DFT results

formula  symmetry  system  theory  remark  result  experiment
rhombohedral Bi₂O₂Te  No. 160  pressure: 6 GPa  rev-vdW-DF2  -  unit cell dimension a 3.815 angstrom; unit-cell parameter c 23.23 angstrom; volumetric mass density 9.829 g/cm^3; average nearest-neighbor distance 2.536 angstrom; minimum distance from Te to its nearest neighbors 2.944 angstrom; maximum first-shell bond length around tellurium 2.944 angstrom  -
monoclinic Ge₄SSe₃  No. 6  biaxial ε∥ = +1%, (001) plane  rev-vdW-DF2  doubtful  directionally averaged hole effective mass (harmonic mean) 0.485 m_0  -
trigonal Ga₄PAs₃  No. 156  -  DFT-PBE  -  V/N 23.0 Å^3/atom  -
GdOsB2  Pnma  -  PBE+U  -  total magnetic moment per atom 1.75 Bohr magnetons per atom  -
PbBr₂  -  two-dimensional (2D) nanosheet  HSE06@PBE  -  computed min. direct gap 4.032 eV  -
monoclinic Si₅GeN₈  No. 6  biaxial ε∥ = -1.5%, (001) plane  GFN1-xTB (tight binding)  -  V/N 11.4 Å^3/atom  -
tetragonal GaLaBaO₄  No. 107  uniaxial strain ∥ [001]: +3%, transverse dimensions constant  DFT-PBE  doubtful  uniaxial stress (+ tensile, − compressive) 0.438 GPa  -
B2NP  R3m  +1.5% biaxial strain in the (0001) plane  DFT-PBE  -  V/N 9.1 Å^3/atom  -
monoclinic Al₅Ga₃Sr₂  No. 3  pressure: 3 GPa  DFT-r2SCAN  -  density of states within about 0.2 eV of the Fermi energy 0.209 states/eV per atom  -
tetragonal CrInCN  No. 123  -  SevenNet-0 (machine-learned potential)  -  V/N 11.7 Å^3/atom  -
cubic BePt₂Si  No. 225  -  DFT-r2SCAN  -  formation enthalpy -0.46 eV per atom  -
tetragonal MoW₃O₁₂  No. 107  pressure: 12 GPa  DFT-r2SCAN  -  computed min. direct gap 0.752 eV  -
monoclinic CuF₂  No. 14  ε_[001] = -1.5%, uniaxial  DFT-PBE  not the ground state  V/N 12.0 Å^3/atom  unstrained CuF2 (P21/c): volume 11.45 Å³/atom (diffraction)
monoclinic Nb₃TaP₄  No. 5  ε_[100] = +1.5%, uniaxial  DFT-PBEsol  -  V/N 15.6 Å^3/atom  -
rhombohedral RuMo  No. 166  -  DFT-PBE  doubtful: it includes the strain energy of another functional's geometry  E − E(Amm2) -34.24 meV per atom  -
trigonal Zn₄S₃O  No. 156  biaxial ε∥ = +2%, (0001) plane  PBE+D3(BJ)  -  computed Eg 1.14 eV  -
rhombohedral InScLu₂N₄  No. 160  -  PET-MAD-S 1.6+D3(BJ) (machine-learned potential)  -  modulus of rigidity (Hill average) 129.3 GPa; VRH Young's modulus 315.0 GPa; elastic stiffness c11 378.4 GPa; elastic stiffness c12 92.50 GPa; elastic stiffness c13 88.16 GPa; elastic stiffness c33 384.4 GPa  -
Li3VO4  Pmn21  +1.5% biaxial strain in the (001) plane  r2SCANh  -  computed min. direct gap 5.282 eV  unstrained Li3VO4 (Pmn21): optical gap 3.87 eV (single crystal, UV-visible transmission edge)
rhombohedral Al₂MgS₂Se₂  No. 166  biaxial ε∥ = -1.6%, (0001) plane  SCAN  -  directionally averaged hole effective mass (harmonic mean) 0.964 m_0  -
LaB2O4Cl  P-1  at 8 GPa  DFT-PBEsol  -  computed min. direct gap 5.010 eV  -
monoclinic CrW₇  No. 12  -  PET-OMat-S (machine-learned potential)  -  V/N 15.7 Å^3/atom  -
cubic VTaCaO₆  No. 216  -  DFT-PBE  -  V/N 12.7 Å^3/atom  -
ScZnInO4  R3m  -  MACE-MPA-0 (machine-learned potential)  -  modulus of rigidity (Hill average) 48.05 GPa; VRH Young's modulus 128.8 GPa; elastic stiffness c11 226.1 GPa; elastic stiffness c12 145.2 GPa; elastic stiffness c13 82.35 GPa; elastic stiffness c33 174.5 GPa  -
rhombohedral NbSiGeC  No. 160  -  PW91  -  formation enthalpy 0.29 eV per atom  -
orthorhombic InCrF₅  No. 71  -  RPBE  doubtful: it includes the strain energy of another functional's geometry  formation enthalpy -2.24 eV per atom  -
rhombohedral AlIn₆Sb₇  No. 146  biaxial ε∥ = -1.2%, (0001) plane  DFT-PBE  -  computed Eg 0.00 eV  -
rhombohedral AlGaZnO₄  No. 160  +1.12% shear, axes [112̄0] and [11̄00]  PET-OMat-S (machine-learned potential)  -  strain energy per atom 0.223 meV per atom; σ_shear 0.557 GPa  -
cubic AlAg  No. 227  -  DFT-r2SCAN  -  density of states within about 0.2 eV of the Fermi energy 0.432 states/eV per atom; mean Fermi velocity ⟨vF⟩ 8.968 10⁵ m/s  -
orthorhombic K₂SbNbO₆  No. 25  -  MACE-MPA-0 (machine-learned potential)  -  formation enthalpy -2.13 eV per atom  -
tetragonal HgCd₄Se₅  No. 119  biaxial ε∥ = +2%, (100) plane  DFT-PBEsol  -  computed Eg 0.00 eV  -
LaYTa2O8  C2  +0.75% biaxial strain in the (001) plane  DFT-PBE  -  maximum first-shell bond length around oxygen 1.946 angstrom; out-of-plane strain normal to (001) -0.668 %  -
moncheite (PtTe₂)  -  -  DFT (LDA)  doubtful: it includes the strain energy of another functional's geometry  formation enthalpy -0.35 eV per atom  formation enthalpy -81 kJ/mol (powder, 298.15 K, calorimetry)